Compound, Symmetry, Case, Theory, Remark, V/N [Å³ per atom], measured
trigonal TiGeSi2O8, No. 156, at a pressure of 15 GPa, rSCAN, -, 17.6, -
PdRh2O4, Fd-3m, -, DFT (PBEsol), -, 11.7, -
orthorhombic SnHfS4, No. 65, -, MACE-MPA-0 (machine-learned potential), -, 23.0, -
trigonal ScBN2, No. 164, -, DFT (LDA), -, 9.4, -
cubic YB6, No. 221, -, r2SCAN+rVV10, -, 9.7, -
tetragonal Pb2SnTiO6, No. 99, -, DFT (PBE), -, 13.8, -
SrFe4Pb2, I4/mcm, -, DFT (PBE), -, 20.1, -
rhombohedral GePb4C5, No. 160, -, DFT (PBEsol), -, 17.1, -
orthorhombic ordered Hf0.75Zr0.25O2, No. 38, -0.8% [100] uniaxial strain, optB88-vdW, -, 11.0, -
orthorhombic ZrTiSiGe, No. 47, -, DFT (PBEsol), -, 16.8, -
monoclinic ScIn2AlN4, No. 12, -, MACE-MPA-0 (machine-learned potential), -, 11.5, -
InGa4N5, R3m, -, GFN1-xTB (tight binding), -, 13.7, -
trigonal MgHgZn2S4, No. 156, "(0001) biaxial strain, ε = +1.2%", DFT (PBE), -, 22.9, -
PtAgCuAl, Pmmm, -0.8% uniaxial strain along [010], DFT (PBEsol), -, 14.2, -
hexagonal RuCrCN, No. 187, -, DFT (PBEsol), -, 8.8, -
InN, P63/mmc, -, DFT (PBE), -, 13.3, InN (P63mc): volume 15.39 Å³/atom (diffraction)
S, P3121, -, SevenNet-0 (machine-learned potential), doubtful: it relaxed to a cell whose proportions differ from the given one's by over 8%, 31.4, "S (Fddd): volume 25.76 Å³/atom (298 K, diffraction)"
tetragonal Y3Cr6Si2, No. 121, -, DFT (PBE), -, 17.5, -
layered perovskite Sr2RuO4, No. 139, "(001) biaxial strain, ε = +0.8%", MACE-MPA-0 (machine-learned potential), -, 14.2, unstrained Sr2RuO4 (I4/mmm): volume 13.64 Å³/atom (diffraction)
trigonal TiO2, No. 152, -, DFT (r2SCAN), -, 19.7, TiO2 (P42/mnm): volume 10.41 Å³/atom (diffraction)
In5GaN6, P31m, -, DFT (PBEsol), -, 14.7, -
monoclinic TaSnS4, No. 10, -, r2SCAN+D3(BJ), -, 21.9, -
Ti5Al2C3 MAX phase, -, -, DFT (r2SCAN), -, 13.2, -
B2 AuZn, Pm-3m, -, DFT (PBE), -, 16.1, volume 15.48 Å³/atom (diffraction)
HfVO4, I41md, -, MACE-MPA-0 (machine-learned potential), -, 11.6, -
orthorhombic CoWP, No. 62, "(001) biaxial strain, ε = +1%", SevenNet-l3i5 (machine-learned potential), -, 12.4, -
HfCoNiSi2, I-4m2, -0.75% biaxial strain in the (100) plane, DFT (PBEsol), -, 13.0, -
PbZnS2, P3m1, -, r2SCAN+rVV10, -, 25.7, -
rhombohedral ordered Ge0.2Si0.8, No. 160, -, DFT (r2SCAN), -, 20.6, -
tetragonal NaGa2, No. 139, -, PW91, -, 21.2, -
hexagonal NaFeN, No. 186, -, DFT (PBE), -, 12.9, -
cubic AuMnSi, No. 216, -, DFT (PBE), -, 18.0, -